Computed values

Task: estimate the r2SCAN meta-GGA result for InSn (space group Pmmn).
Answer: calculated electronic band gap 0.00 eV
Experiment gives InSn (phase not stated) a band gap of 0 eV (a metal, no gap).

Task: estimate the GW (G0W0@PBEsol) result for SnS$_{2}$ (space group I$\bar{4}$2d).
Answer: calculated electronic band gap 3.17 eV
Experiment gives SnS2 (P-3m1) a band gap of 2.21 eV (single crystal, grown by chemical vapor transport).

Q: What does HSE06 hybrid DFT give for the (001) surface of V2Pd5 (space group C2/c) (10.5 Å film)?
A: The calculated electronic band gap is 0.00 eV.

Q: What does r2SCAN meta-GGA give for the (10$\bar{1}$1) surface plane of Sc$_{4}$Ir$_{2}$Pt (space group R$\bar{3}$m) (11.5 Å thick film)?
A: The calculated electronic band gap is 0.00 eV.

Task: estimate the HSE06 hybrid DFT result for Zr$_{2}$Fe$_{8}$Si$_{3}$Ge (space group Amm2).
Answer: calculated electronic band gap 0.00 eV

Q: What does HSE06 hybrid DFT give for Cs$_{2}$HgClBr$_{3}$ (space group Immm)?
A: The calculated electronic band gap is 2.35 eV.

Q: What does r²SCAN+D4 give for the (010) surface plane of BiIn$_{2}$GaS$_{6}$ (space group P2$_{1}$/m) (7.6 Å thick film)?
A: The calculated electronic band gap is 2.38 eV.

Task: estimate the DFT (PBEsol) result for Pb$_{3}$Sn$_{2}$S$_{5}$ (space group C2/m) (remark: doubtful: it relaxed to a cell whose proportions differ from the given one's by over 8%).
Answer: calculated electronic band gap 0.00 eV

Task: estimate the DFT-LDA result for the (100) surface of TiCuGeSi (space group P4/nmm) (3.6 Å film).
Answer: calculated electronic band gap 0.00 eV

Task: estimate the r2SCAN meta-GGA result for a (11$\bar{2}$0) thin film of CdInPSe (thickness t ≈ 8 Å (ordered-cell indices)).
Answer: calculated electronic band gap 1.70 eV

Task: estimate the WC result for SnGe4Si (space group I-4m2).
Answer: calculated electronic band gap 0.00 eV

Q: What does r2SCAN meta-GGA give for the (111) surface plane of Hf$_{6}$Zr$_{2}$N (space group Fm$\bar{3}$m) (5.1 Å thick film)?
A: The calculated electronic band gap is 0.00 eV.

Task: estimate the MS1 result for zircon-type HoCrO$_{4}$.
Answer: calculated electronic band gap 0.00 eV

Q: What does HSE06 hybrid DFT give for CoNi$_{2}$Pt$_{2}$Pd (space group I$\bar{4}$m2)?
A: The calculated electronic band gap is 0.00 eV.

Q: What does DFT-LDA give for ZnIn$_{8}$ (space group I4/mmm)?
A: The calculated electronic band gap is 0.00 eV.

Q: What does HISS give for MgPdF$_{4}$ (space group Cmmm) (remark: doubtful)?
A: The calculated electronic band gap is 2.38 eV.

Q: What does HSE06 hybrid DFT give for a (100) thin film of Sr$_{2}$IrO$_{3}$ (thickness: approx. 7 Å, indexing: ordered cell, substitution: Rh for outermost Ir)?
A: The calculated electronic band gap is 0.00 eV.

Q: What does r²SCAN+D3(BJ) give for a free-standing 2D crystal of In$_{2}$Ga$_{2}$Se$_{3}$Te (space group Pm) (3-layer)?
A: The calculated electronic band gap is 1.05 eV.

Task: estimate the HISS result for the (100) surface plane of Ti$_{4}$Fe (space group I4/m) (7.1 Å thick film).
Answer: calculated electronic band gap 0.00 eV

Task: estimate the HSE06 hybrid DFT result for body-centered cubic V.
Answer: calculated electronic band gap 0.00 eV
Experimentally, it has a band gap of 0 eV (a metal, no gap).

Task: estimate the HSE06 hybrid DFT result for MoCo$_{2}$Ni (space group I$\bar{4}$m2).
Answer: calculated electronic band gap 0.00 eV

Task: estimate the r²SCAN+D3(BJ) result for a free-standing 2D crystal of W$_{2}$S$_{3}$Se (space group P2$_{1}$/m) (2-layer).
Answer: calculated electronic band gap 1.39 eV

Q: What does r2SCAN meta-GGA give for the (001) surface plane of K$_{2}$NbCl$_{2}$Br$_{4}$ (space group C2/m) (11.8 Å thick film)?
A: The calculated electronic band gap is 0.00 eV.

Task: estimate the HSE06 hybrid DFT result for the (100) surface plane of Y$_{4}$Al$_{2}$O (space group I4/mmm) (6.8 Å thick film).
Answer: calculated electronic band gap 0.00 eV

Task: estimate the HSE06 hybrid DFT result for Y$_{3}$Cu$_{2}$In$_{3}$ (space group P$\bar{6}$2m).
Answer: calculated electronic band gap 0.00 eV

Task: estimate the TASK result for LiO (space group P$\bar{6}$m2).
Answer: calculated electronic band gap 3.36 eV
Experiment gives LiO (P63/mmc) an optical gap of 3.0 eV (powder, 295 K, UV/Vis diffuse reflectance).

Task: estimate the HSE06 hybrid DFT result for the (110) surface plane of Zr$_{3}$ZnO (space group Cmcm) (6.5 Å thick film).
Answer: calculated electronic band gap 0.00 eV

Q: What does sX-LDA give for a sheet of ZrPt2S2Se4 (space group Cm) (2 layers)?
A: The calculated electronic band gap is 0.97 eV.

Task: estimate the HSEsol result for the (100) surface plane of TiAlN (space group I$\bar{4}$m2) (8.3 Å thick film).
Answer: calculated electronic band gap 0.00 eV

Q: What does DFT (PBEsol) give for Sc6SiSe3S2 (space group C2/m)?
A: The calculated electronic band gap is 0.00 eV.

Q: What does r2SCAN meta-GGA give for the (010) surface plane of MnCr$_{2}$WO$_{8}$ (space group Cmmm) (9.6 Å thick film) (remark: not the ground state)?
A: The calculated electronic band gap is 0.00 eV.

Task: estimate the HSE06 hybrid DFT result for a (001) thin film of Nb$_{2}$Cu (with a thickness of about 9 Å).
Answer: calculated electronic band gap 0.00 eV